At the r2SCAN meta-GGA level, the (010) surface of MgAlON (Pca21) (ending in MgO over AlN, from the bulk band edges) shows an ionisation energy of 4.27 eV.

At the HSE06 hybrid DFT level, the neutral O vacancy in BeO (wurtzite, q=0) (remark: this method missed its lab check) shows a formation energy relative to ½ O2(g) of 7.68 eV.

According to r2SCAN with HSE06 band edges, Si vacancy in Pr5Si2O8(SeO3)3F (P-1) (site 2i at 0.12 0.72 0.38) (remark: 4f levels left out) has a (3+/2+) triple donor level above the valence band of 1.40 eV, a (3+/2+) triple donor level below the conduction band of 4.18 eV, a (2+/0) transition level above the valence band of 1.98 eV, a (2+/0) transition level below the conduction band of 3.60 eV, a (0/2-) transition level above the valence band of 2.24 eV and a (0/2-) transition level below the conduction band of 3.34 eV.

According to r2SCAN meta-GGA, the neutral Mo vacancy in MoGe2 (No. 62) (under molybdenum-rich conditions) has an energy of formation of 2.79 eV.

According to r2SCAN meta-GGA, a substitutional Sn impurity at the Hf site neighboring interstitial Cu in monoclinic HfO2 (remark: some electrons of Sn_Hf–Cu_i(-3) may be the host's own; the host may rearrange around Sn_Hf–Cu_i(-3)) has an E_b (Sn_Hf′′ + Cu_i′ → (Sn_Hf–Cu_i)′′′, > 0 is attractive) of 0.17 eV.

According to r2SCAN with HSE06 band edges, Zr on Dy's site in Dy2O3 (P-3m1) has a non-4f unpaired-electron count for net charge +1 of 0.00, a non-4f unpaired-electron count for net charge 0 of 1 and a non-4f unpaired-electron count for net charge -1 of 0.00.

At the HSE06 hybrid DFT level, the (1-10) surface of Cu4Mo5O17 (P-1) (ending in O over Cu, O and 2 O, from the bulk band edges) shows an ionisation energy of 6.72 eV.

At the r2SCAN with HSE06 band edges level, a substitutional Cr impurity at the Bi site in Sr4Bi2O9 (No. 14) (4e Wyckoff site, (x, y, z) = (0.33, 0.51, 0.84)) (remark: further charges may be stable) shows a number of unpaired electrons (q = +1) of 0.00 and a number of unpaired electrons (q = 0) of 1.

At the DD-RSH-CAM level, the As vacancy in ZnAlAsS (No. 160) (remark: further charges may be stable) shows a (3+/+) transition level above the valence band of 0.52 eV, a (3+/+) transition level below the conduction band of 2.12 eV, a (+/-) transition level above the valence band of 1.46 eV and a (+/-) transition level below the conduction band of 1.18 eV.

According to r2SCAN meta-GGA, chalcopyrite AgAlSe2 (I-42d) has a computed smallest valence-to-conduction band separation at the same k-point of 1.79 eV. In experiments on it, the band gap is 2.55 eV.

According to HSE06 hybrid DFT, Ga2Se3(1 0 1) (No. 109) (terminated by half a layer of Ga over 3 Se, from the bulk band edges) has a CBM depth below vacuum of 2.84 eV.

According to r2SCAN+rVV10 with HSE06 band edges, a substitutional As impurity at the Ge site in GeSb4S7 (No. 11) (at the allowed chemical potentials that minimize its formation energy) has a formation energy in the +1 charge state with the Fermi level at the valence band maximum of -0.41 eV, a formation energy in the 0 charge state with the Fermi level at the valence band maximum of 1.07 eV and a formation energy in the -1 charge state with the Fermi level at the valence band maximum of 2.30 eV.

At the DD-RSH-CAM level, La on Ba's site in BaAg2SnSe4 (I222) shows a (+/-) transition level above the valence band of 1.12 eV and a (+/-) transition level below the conduction band of 0.17 eV.

According to r2SCAN+rVV10, the neutral F vacancy in NaSbF4 (No. 14) (in the fluorine-rich limit, 4e position at fractional coordinates 0.26, 0.6, 0.16) has an energy of formation of 4.98 eV.

According to r2SCAN+rVV10, the (10-10) surface of CdI2-type GeI2 (P-3m1) (ending in I over Ge) has a surface energy per unit area of 0.25 J/m2.

At the r2SCAN meta-GGA level, Ti2GaN(0001) (No. 194) (terminated by Ti over N) shows an E_vac − E_F of 4.77 eV.

According to HSE06 hybrid DFT, the Ge self-interstitial in Al4GeO8 (No. 12) (remark: further charges may be stable) has a (4+/2+) transition level above the valence band of 1.47 eV, a (4+/2+) transition level below the conduction band of 4.48 eV, a (2+/0) transition level above the valence band of 3.90 eV and a (2+/0) transition level below the conduction band of 2.05 eV.

According to r2SCAN+rVV10 with HSE06 band edges, chalcopyrite AgGaTe2 has a p-type doping limit above the VBM of -0.29 eV and an n-type Fermi-level limit below the conduction band edge of 0.53 eV.

According to HSE06 hybrid DFT, CaFe2Sb2(PO4)6(10-14) (No. 148) (terminated by half a layer of O over 2 O and FeSb, from the bulk band edges) has a CBM depth below vacuum of 4.36 eV.

At the r2SCAN+rVV10 level, Cu2CdGeTeSe3(2 0 -1) (No. 8) (terminated by Se over 2 Cu and, on the other side, terminated by Ge over CdSe2) shows an average surface formation energy of 0.58 J/m2 and a mean tensile surface stress τ (in-plane average) of 1.0 N/m.

According to r2SCAN+U, a randomly substituted solid solution of La2NiPt0.75Ti0.25O6 (No. 14) has an average magnitude of the local Ni spin moment (atomic spheres) of 1.67 μ_B.

At the r2SCAN+rVV10 level, TeSe2 (No. 12) shows a depth of the monolayer valence band maximum below the vacuum level of 5.49 eV, a monolayer electron affinity of 3.79 eV, a monolayer thickness between outermost atomic centers of 1.81 Å, a basal spacing of the crystal of 4.81 Å and a min. interlayer contact length of 3.56 Å.

At the r2SCAN meta-GGA level, the neutral Ti vacancy in rock-salt TiC (No. 225) (under titanium-rich conditions) shows an unrelaxed defect formation energy of 9.79 eV and a variation of the total magnetic moment of 0.0 μ_B.

According to r2SCAN meta-GGA, BaSr5O6(1 0 -1) (No. 12) (terminated by BaSr5O6 over BaSr5O6) has an outward relaxation of surface O atoms relative to the slab center of -0.10 Å, an outward relaxation of surface Ba atoms relative to the slab center of 0.15 Å and an outward relaxation of surface Sr atoms relative to the slab center of -0.06 Å.